DFT results

Formula & Symmetry & Case & Functional & Remark & Result & lab value \\
\hline
W2MoS6 & - & freestanding sheet & DFT-PBE & - & EA 4.09 eV & - \\
Rb2AgInF6 & Fm-3m & - & DFT-PBEsol & doubtful & hole eff. mass (directional harmonic avg.) 1.876 m_e & - \\
CsLiH4SO5 & Cm & -1.5% biaxial strain in the (001) plane & DFT-PBE & - & m_e* 1.11 m_e & - \\
ordered RuNiSi0.5Ge0.5 & P3m1 & at 2.5 GPa & MACE-MPA-0 (machine-learned potential) & - & mean atomic volume 12.3 A^3/atom & - \\
PbZnNCl & P3m1 & - & r2SCAN+D3(BJ) & - & m_e* 0.34 m_e & - \\
Ag5AuIn2 & C222 & +1.6% uniaxial strain along [010] & DFT-PBEsol & - & longest Ag bond length in the first coordination shell 2.966 Å; avg. transverse strain ε_T -0.622 % & - \\
ordered WRuGe0.5Si3.5 & Pm & - & DFT-PBEsol & - & enthalpy of formation -0.36 eV/atom & - \\
ScAlO3 & C2/m & -1.5% biaxial strain in the (001) plane & DFT-PBEsol & - & hole eff. mass (directional harmonic avg.) 2.012 m_e & - \\
Ta5MoN6 & P-6m2 & +2.4% biaxial strain in the (0001) plane & DFT-r2SCAN & - & a-axis length 3.006 Å; lattice parameter c 17.07 Å; mass per unit volume 13.48 g/cm3; average nearest-neighbor distance 2.242 Å; smallest first-neighbour distance of molybdenum 2.230 Å; longest Mo bond length in the first coordination shell 2.230 Å & - \\
B2NP & P3m1 & at 1.5 GPa & PBE+D3(BJ) & - & mean atomic volume 9.5 A^3/atom & - \\
YScO3 & Pnma & +4.5% biaxial strain in the (001) plane & MS2 & - & hole eff. mass (directional harmonic avg.) 1.169 m_e & - \\
FeCoNi2B4 & Pmm2 & - & DFT-PBE & - & longest Fe bond length in the first coordination shell 2.145 Å & - \\
colquiriite-type LiCaVF6 & - & - & PBE+U & - & largest on-site spin moment 1.890 μB & - \\
wurtzite InN & P63mc & - & GFN1-xTB (tight binding) & - & G_Hill 28.56 GPa; VRH Young's modulus 76.25 GPa; elastic stiffness coefficient c11 118.8 GPa; elastic stiffness coefficient c12 56.99 GPa; elastic stiffness coefficient c13 52.35 GPa; elastic stiffness coefficient c33 131.1 GPa & C12 = 104 GPa (wurtzite, 300 K); InN (P63mc): C11 = 225 GPa (film, grazing-incidence inelastic x-ray scattering), C13 = 108 GPa (film, grazing-incidence inelastic x-ray scattering), C33 = 265 GPa (film, grazing-incidence inelastic x-ray scattering) \\
Al3As2Sb & Imm2 & +2.4% uniaxial strain along [100] & DFT-PBEsol & - & longest Sb bond length in the first coordination shell 2.659 Å; avg. transverse strain ε_T -0.635 % & - \\
CaHgOS & P6_3mc & +1.6% biaxial strain in the (0001) plane & DFT-r2SCAN & - & wavenumber of the lowest-lying optical phonon at the Brillouin zone centre (negative if imaginary) 14.38 cm⁻¹ & - \\